K<sub>3</sub>BiAs<sub>6</sub>Se<sub>12</sub> (space group No. 147) | HSE06 hybrid DFT | calculated width of the largest electronic gap close to E<sub>F</sub> 2.157 eV | calculated energy separation between the highest filled and lowest empty states 2.157 eV
MnSe (space group Amm2), Sb substituting for Se (5-fold site), 1 in 12 | r2SCAN meta-GGA | calculated width of the largest electronic gap close to E<sub>F</sub> 0.724 eV | calculated energy separation between the highest filled and lowest empty states 0.000 eV; vs measured: undoped MnSe (NaCl type, Fm-3m): band gap 2.5 eV
KScSeTe (space group R3m), neutral Te vacancy, 28-atom cell | HSE06 hybrid DFT (remark: doubtful: the moment doesn't fit the electron count, so bands are partly filled on this k-mesh) | calculated width of the largest electronic gap close to E<sub>F</sub> 1.381 eV | calculated energy separation between the highest filled and lowest empty states 0.000 eV | net spin magnetisation per cell 0.750 μB | highest spin magnetic moment among all atomic sites 0.094 μB
KAgCdS<sub>2</sub> (space group No. 13), neutral K-site vacancy (V<sub>K</sub>), 30-atom cell | DFT-LDA | calculated width of the largest electronic gap close to E<sub>F</sub> 1.814 eV | calculated energy separation between the highest filled and lowest empty states 0.000 eV; vs measured: undoped KAgCdS2 (alloy, P-3m1): band gap 1.92 eV (diffuse reflectance)
Cd<sub>3</sub>Zn<sub>5</sub>Se<sub>8</sub> (space group No. 25) | RS-DDH | calculated width of the largest electronic gap close to E<sub>F</sub> 1.959 eV | calculated energy separation between the highest filled and lowest empty states 1.959 eV
scheelite CaWO<sub>4</sub>, substitutional Mn on the Ca site (Mn<sub>Ca</sub>), 25% Mn | DD-PBE0 | calculated width of the largest electronic gap close to E<sub>F</sub> 6.469 eV | calculated energy separation between the highest filled and lowest empty states 6.469 eV | net spin magnetisation per cell 5 μB | highest spin magnetic moment among all atomic sites 4.633 μB
monoclinic CaGe<sub>2</sub>O<sub>5</sub>, substitutional Mg on the Ge site (Mg<sub>Ge</sub>) (4-fold site), 12.5% Mg | r2SCAN+D3(BJ)-ATM | calculated width of the largest electronic gap close to E<sub>F</sub> 2.490 eV | calculated energy separation between the highest filled and lowest empty states 0.822 eV
Ga<sub>2</sub>AlSb<sub>3</sub> (space group No. 36), substitutional P on the Sb site (P<sub>Sb</sub>) (next to 2 Al and 2 Ga), 1 in 24 | HSE06 hybrid DFT | calculated width of the largest electronic gap close to E<sub>F</sub> 0.974 eV | calculated energy separation between the highest filled and lowest empty states 0.974 eV
sillimanite (Al₂SiO₅), Bi at the Al position (4-fold site), 1 in every 16 substituted | r2SCAN+D3(BJ)-ATM (remark: doubtful: the cell isn't fully relaxed) | calculated width of the largest electronic gap close to E<sub>F</sub> 4.204 eV | calculated energy separation between the highest filled and lowest empty states 4.204 eV; vs measured: undoped Al2SiO5 (Pnma): band gap 9.1 eV (single crystal, XPS valence edge plus core-level electron energy loss onset)
ZnTe (space group No. 181), substitutional Fe on the Zn site (Fe<sub>Zn</sub>), 1 in 12 | HSE06 hybrid DFT | calculated width of the largest electronic gap close to E<sub>F</sub> 1.304 eV | calculated energy separation between the highest filled and lowest empty states 1.304 eV | net spin magnetisation per cell 4 μB | highest spin magnetic moment among all atomic sites 3.649 μB; vs measured: undoped ZnTe (F-43m): band gap 2.3 eV (300 K)
BeLa<sub>3</sub>AlS<sub>7</sub> (space group No. 173), substitutional Sn on the Al site (Sn<sub>Al</sub>), 1 in 4 | HSE06 hybrid DFT | calculated width of the largest electronic gap close to E<sub>F</sub> 1.248 eV | calculated energy separation between the highest filled and lowest empty states 0.619 eV | net spin magnetisation per cell 1 μB | highest spin magnetic moment among all atomic sites 0.239 μB
TlHSnF<sub>6</sub> (space group No. 1) | HSE06 hybrid DFT | calculated width of the largest electronic gap close to E<sub>F</sub> 5.801 eV | calculated energy separation between the highest filled and lowest empty states 5.801 eV
alpha-BiSeO<sub>3</sub>Cl | SOGGA11-X | calculated width of the largest electronic gap close to E<sub>F</sub> 6.639 eV | calculated energy separation between the highest filled and lowest empty states 6.639 eV
In<sub>5</sub>Ga<sub>3</sub>P<sub>3</sub>As<sub>5</sub> (space group No. 25) | HSE06 hybrid DFT | calculated width of the largest electronic gap close to E<sub>F</sub> 0.862 eV | calculated energy separation between the highest filled and lowest empty states 0.862 eV
Se<sub>2</sub>S (space group No. 5), substitutional Te on the S site (Te<sub>S</sub>), 1 in 18 | r2SCAN+D3(BJ) | calculated width of the largest electronic gap close to E<sub>F</sub> 1.414 eV | calculated energy separation between the highest filled and lowest empty states 1.414 eV
Cs<sub>2</sub>MnF<sub>5</sub> (space group No. 123) | HSE03 (remark: not the ground state; doubtful) | calculated width of the largest electronic gap close to E<sub>F</sub> 3.017 eV
TaO2 (space group I41/a) | HSE06 hybrid DFT | calculated width of the largest electronic gap close to E<sub>F</sub> 2.231 eV | calculated energy separation between the highest filled and lowest empty states 1.152 eV; vs measured: TaO2 (P42/mnm): band gap 0.3 eV (film, spectroscopic ellipsometry)
LiAg3Cl4 (space group I-42m) | HSE06 hybrid DFT | calculated width of the largest electronic gap close to E<sub>F</sub> 3.425 eV | calculated energy separation between the highest filled and lowest empty states 3.425 eV
MgZn2SSe2 (space group Cm), Te substituting for Se (site 3 of 4), 1 in 8 | r2SCAN50 | calculated width of the largest electronic gap close to E<sub>F</sub> 5.122 eV | calculated energy separation between the highest filled and lowest empty states 5.122 eV
Ag<sub>2</sub>Al<sub>2</sub>Se<sub>3</sub>Te (space group No. 5), substitutional Sb on the Te site (Sb<sub>Te</sub>), 1 in 4 | GGA-PBEsol | calculated width of the largest electronic gap close to E<sub>F</sub> 0.644 eV | calculated energy separation between the highest filled and lowest empty states 0.090 eV
TeO3 (space group R-3c) | r2SCAN meta-GGA | calculated width of the largest electronic gap close to E<sub>F</sub> 1.958 eV | calculated energy separation between the highest filled and lowest empty states 1.958 eV; vs measured: optical gap 3.1 eV (at an unstated temperature, by diffuse reflectance)
Ba<sub>2</sub>Ca<sub>2</sub>As<sub>2</sub>O (space group No. 139), substitutional Te on the As site (Te<sub>As</sub>), 1 in 10 | TASK | calculated width of the largest electronic gap close to E<sub>F</sub> 1.560 eV | calculated energy separation between the highest filled and lowest empty states 0.000 eV
YSc<sub>2</sub>N<sub>3</sub> (space group No. 63), substitutional Si on the N site (Si<sub>N</sub>) (next to 2 Sc and 3 Y), 1 in 18 | r2SCAN meta-GGA | calculated width of the largest electronic gap close to E<sub>F</sub> 0.543 eV | calculated energy separation between the highest filled and lowest empty states 0.543 eV
cubic perovskite SrSiO<sub>3</sub>, substitutional In on the Sr site (In<sub>Sr</sub>), 1 in 8 | optB86b-vdW | calculated width of the largest electronic gap close to E<sub>F</sub> 1.872 eV | calculated energy separation between the highest filled and lowest empty states 0.204 eV
CaZrGeO<sub>5</sub> (space group No. 2), substitutional Ta on the Zr site (Ta<sub>Zr</sub>) (site 2 of 2), 1 in 4 | HSE06 hybrid DFT | calculated width of the largest electronic gap close to E<sub>F</sub> 5.208 eV | calculated energy separation between the highest filled and lowest empty states 0.000 eV
Mn<sub>2</sub>InTaO<sub>6</sub> (space group No. 146) | PBEsol0 | calculated width of the largest electronic gap close to E<sub>F</sub> 4.269 eV | calculated energy separation between the highest filled and lowest empty states 4.269 eV | highest spin magnetic moment among all atomic sites 4.365 μB
SnGe<sub>5</sub>S<sub>3</sub>Te<sub>3</sub> (space group No. 1), substitutional Se on the Te site (Se<sub>Te</sub>) (site 3 of 3), 1 in 12 | HISS | calculated width of the largest electronic gap close to E<sub>F</sub> 0.768 eV | calculated energy separation between the highest filled and lowest empty states 0.768 eV
Ca<sub>3</sub>Co<sub>2</sub>O<sub>6</sub> (space group No. 167), substitutional Ir on the Co site (Ir<sub>Co</sub>) (site 1 of 2), 1 in 8 | HSE06 hybrid DFT | calculated width of the largest electronic gap close to E<sub>F</sub> 1.492 eV | calculated energy separation between the highest filled and lowest empty states 1.363 eV | net spin magnetisation per cell 12 μB | highest spin magnetic moment among all atomic sites 3.088 μB; vs measured: Ca3Co2O6 (R-3c): band gap 1.55 eV (film, 100 nm, optical absorption)
YSc2In3N6 (space group Pmmm) | HSE06 hybrid DFT | calculated width of the largest electronic gap close to E<sub>F</sub> 1.181 eV | calculated energy separation between the highest filled and lowest empty states 1.181 eV
chalcopyrite ZnGeAs<sub>2</sub>, substitutional Nb on the Ge site (Nb<sub>Ge</sub>), 1 in 10 | r2SCAN0 | calculated width of the largest electronic gap close to E<sub>F</sub> 2.015 eV | calculated energy separation between the highest filled and lowest empty states 2.015 eV | net spin magnetisation per cell 1 μB | highest spin magnetic moment among all atomic sites 0.717 μB; vs measured: undoped ZnGeAs2 (chalcopyrite, I-42d): band gap 1.15 eV (300 K)
zinc-blende GaP (space group F-43m) | PBE0 | calculated width of the largest electronic gap close to E<sub>F</sub> 3.061 eV | calculated energy separation between the highest filled and lowest empty states 3.061 eV; vs measured: band gap 2.25 eV (zincblende, indirect)
BaTiS<sub>4</sub> (space group No. 15), substitutional Nb on the Ti site (Nb<sub>Ti</sub>), 1 in 8 | GGA-PBEsol (remark: doubtful) | calculated width of the largest electronic gap close to E<sub>F</sub> 0.959 eV